At the GW (G₀W₀@r2SCAN) level, gamma-GaSe (R3m) (applied [11-20]–[1-100] shear of +1.5%) shows a computed direct band gap of 2.286 eV. In the lab, unstrained GaSe (R3m) shows a band gap of 2.01 eV (295 K, photoluminescence peak).
According to r2SCAN meta-GGA, CuIn5S4Se4 (P-42m) (remark: doubtful) has an orientationally averaged effective hole mass (harmonic average) of 1.478 m₀.
At the DFT (PBEsol) level, BaAg2AlSn (Imm2) (remark: without LO-TO splitting) shows a highest optical phonon frequency at Γ of 272 cm⁻¹.
According to r2SCAN meta-GGA, ScNb2Si (P4/mmm) (lattice fixed to that of ScNb2Al) has a density of states within about 0.2 eV of the Fermi energy of 0.810 states/eV per atom, a direction-averaged Drude plasma frequency of 4.374 eV, an intraband plasma frequency ωp (E ∥ ab) of 4.588 eV, a c-axis Drude plasma frequency of 3.913 eV, an orientationally averaged ρλ figure of merit of 11.15 10⁻¹⁶ Ω m² and a resistivity–mean free path product in the basal plane of 10.11 10⁻¹⁶ Ω m².
At the PBEsol+SOC level, HfAg2Au (I4/mmm) (lattice fixed to that of TiAg2Au) shows a density of states within about 0.2 eV of the Fermi energy of 0.505 states/eV per atom.
At the DFT (PBEsol) level, Ba4SrO5 (I4/m) (remark: doubtful: two programs disagree under PBEsol) shows a static relative permittivity of 89.6.
At the MACE-MPA-0 (machine-learned potential) level, AgCu5 (P4/mmm) shows a single-crystal elastic constant C44 of 69.34 GPa, a Poisson's ratio (Voigt–Reuss–Hill average) of 0.345, a longitudinal sound speed in the polycrystalline material of 4.404 km s⁻¹, a polycrystalline transverse sound velocity of 2.140 km s⁻¹ and a Debye temperature derived from elastic moduli of 303.9 K.
At the r2SCAN+D3(BJ) level, Rb2K2Sr3CaP4 (Fmm2) shows an E_f of -0.91 eV atom⁻¹.
According to r2SCAN meta-GGA, Ba2Ag2S2Se (C2/m) has a computed VBM–CBM gap of 1.41 eV.
According to LAK, V6WMo (P4/mmm) has a density of states within about 0.2 eV of the Fermi energy of 1.441 states/eV per atom.
At the WC level, LaYSiSe (R3m) shows a density of states within about 0.2 eV of the Fermi energy of 0.294 states/eV per atom and a mean Fermi velocity ⟨vF⟩ of 3.494 10⁵ m/s.
According to r2SCAN meta-GGA, LiHg2GaTe4 (I-42m) has an E_f of -0.47 eV atom⁻¹.
At the PET-OMat-S (machine-learned potential) level, Ta2Nb3CN4 (P-6m2) shows a single-crystal elastic constant C44 of 180.7 GPa, a Poisson's ratio (Voigt–Reuss–Hill average) of 0.236, a longitudinal sound speed in the polycrystalline material of 7.427 km s⁻¹, a polycrystalline transverse sound velocity of 4.368 km s⁻¹ and a Debye temperature derived from elastic moduli of 644.9 K.
At the PET-MAD-S 1.6 (machine-learned potential) level, HfZrTi2Si2 (Cm) shows a K0 of 119 GPa.
At the DFT (PBEsol) level, NaCuC2 (P4/mmm) (remark: doubtful) shows an average high-frequency dielectric constant of 4.791 and an orientationally averaged refractive index in the long-wavelength limit of 2.189.
According to DFT (PBEsol), Si3GeS4Se4 (P1) has an orientationally averaged effective hole mass (harmonic average) of 0.796 m₀, a Voigt–Reuss–Hill shear modulus of 15.76 GPa, an isotropic Young's modulus in the Voigt–Reuss–Hill (VRH) scheme of 38.53 GPa, an ω_max(Γ) of the simulation cell of 517.7 cm⁻¹, a formation energy referenced to the Cc phases of GeSSe and SiSSe of -1.861 meV atom⁻¹ and a Poisson's ratio (Voigt–Reuss–Hill average) of 0.223.
According to vdW-DF2, RbKMg2Sb2 (P4mm) has a cell volume per atom of 35.0 Å³ per atom.
According to LAK, TaGeSi (F222) has a cell volume per atom of 15.8 Å³ per atom.
According to DFT (PBEsol), scheelite-type CaMoO4 (I41/a) (+1% biaxial strain in the (001) plane) has a computed VBM–CBM gap of 3.39 eV. As measured, unstrained CaMoO4 (I41/a) has a band gap of 3.87 eV (powder, optical band gap).
At the HISS level, NiAs-type NbS (P63/mmc) (+3% biaxial strain in the (10-10) plane) shows a density of states within about 0.2 eV of the Fermi energy of 0.530 states/eV per atom, a mean Fermi velocity ⟨vF⟩ of 6.959 10⁵ m/s, an E(ε) − E(0) of 30.50 meV atom⁻¹ and a mean in-plane normal stress in the tension-positive convention of 10.35 GPa.
At the rVV10 level, WTiS2Se2 (P-6m2) (lattice fixed to that of WNbS2Se2) shows a lowest zone-center optical phonon frequency (negative if imaginary) of 19.75 cm⁻¹.
According to DFT (PBEsol), MgScWO4 (Imma) has a K0 of 187 GPa.
At the SevenNet-l3i5 (machine-learned potential) level, Ta2TiCN2 (Ama2) (remark: without LO-TO splitting) shows a highest optical phonon frequency at Γ of 751 cm⁻¹.
At the PBEsol+DMFT level, NbWS4 (P2/m) shows a largest screened d-shell local moment in the paramagnetic phase of 0.084 μB, a maximum instantaneous local moment of a d shell of 1.677 μB and a mass enhancement m*/m of 1.045.
According to HSE06 hybrid DFT, ScGaIn2S6 (Pm) has a computed direct band gap of 2.396 eV.
According to r2SCAN+D3(BJ), BeAg2TiSe4 (I-42m) (on the lattice of BeAg2TiS4) has a computed VBM–CBM gap of 0.86 eV.
At the AM05 level, HfSeH2 (Pmn21) (remark: doubtful: it includes the strain energy of another functional's geometry) shows an E_f of -0.78 eV atom⁻¹.
According to vdW-DF-cx, MgLu3C (Pm-3m) (remark: without LO-TO splitting) has a highest optical phonon frequency at Γ of 315 cm⁻¹.
At the PBEsol+D3(BJ) level, Ag8Al (I4/mmm) shows a density of states within about 0.2 eV of the Fermi energy of 0.284 states/eV per atom.
At the DFT-LDA level, RaAs2O6 (P-31m) shows a computed VBM–CBM gap of 3.30 eV.
According to HSE06 hybrid DFT, zinc-blende InP (F-43m) (+1.8% shear strain between [001] and [110]) has a mean distance to the closest neighbouring atom of 2.548 Å, a shortest In–neighbor distance in the first coordination shell of 2.548 Å and a distance from In to its farthest first-shell neighbor of 2.563 Å.
At the HISS level, SbSO (I4/mmm) (under uniaxial strain of +2% in the [110] direction, other dimensions fixed) shows an E(ε) − E(0) of 4.842 meV atom⁻¹ and a longitudinal stress in uniaxial tension (+) or compression (−) of 4.434 GPa.